## malayaite (CaSnSiO₅), r2SCAN-D4 optimized structure
r²SCAN results
electronic contribution to the dielectric constant: 3.21

## scheelite zirconium orthogermanate
r²SCAN results
unit-cell parameter a: 4.872 Å
lattice parameter c: 10.595 Å
experiment: a = 4.866, c = 10.55 Å

## barium orthovanadate (R3̄m, No. 166)
r²SCAN+D3 results
cell volume per atom: 16 Å3/atom
experiment: volume = 15.88 Å³/atom (diffraction)

## Sc₃CrO₆ (R3̄, No. 148)
PBE0 results
spin magnetic moment of Cr: 2.47 Bohr magnetons

## lithium trivanadate (P2₁/m, No. 11)
PET-OMAD, harmonic, on a structure that the potential relaxed and DFT didn't results
remark: without LO-TO splitting
highest phonon wavenumber at q = 0 (without LO–TO splitting): 1037 1/cm

## EuBiW2O9 (Pnma)
r²SCAN results
spin magnetic moment of Eu: 5.93 Bohr magnetons

## pyrochlore silver metaantimonate
r²SCAN results
cell volume per atom: 14 Å3/atom
experiment: volume = 13.44 Å³/atom (298 K, diffraction)

## monoclinic digallium trisulfide
r²SCAN0 results
theoretical smallest direct gap: 4.02 eV
experiment: band gap = 3.2 eV

## MgCr2O4 (Cmcm)
HSEsol results
spin magnetic moment of Cr: 2.37 Bohr magnetons
experiment: MgCr2O4 (phase not stated): ordered moment = 2.63 μB (for Cr, 4.2 K)

## Ba₂BiInS₅ (Cmc2₁, No. 36)
HSEsol results
heat of formation: -1.4 eV/atom

## molybdenum boron carbide (Cmcm, No. 63)
vdW-DF2 results
heat of formation: -0.1 eV/atom

## Ba₂SmInTe₅ (Cmc2₁, No. 36)
SCAN results
unit-cell parameter a: 4.587 Å
lattice parameter b: 20.530 Å
lattice parameter c: 14.269 Å
experiment: a = 4.535, b = 20.151, c = 14.086 Å (153 K, diffraction, on the paper's own axes)

## CsCu2I3 (Cmcm)
PBEsol results
theoretical smallest direct gap: 1.86 eV

## Eu₃Sb₄S₉ (Pnma, No. 62)
PBE results
heat of formation: -1.0 eV/atom

## alpha-Bi₂O₂(SeO₃)
r²SCAN+rVV10 results
theoretical electronic band gap: 3.3 eV

## BaAg2SnS4 (I222)
MS2 results
heat of formation: -0.8 eV/atom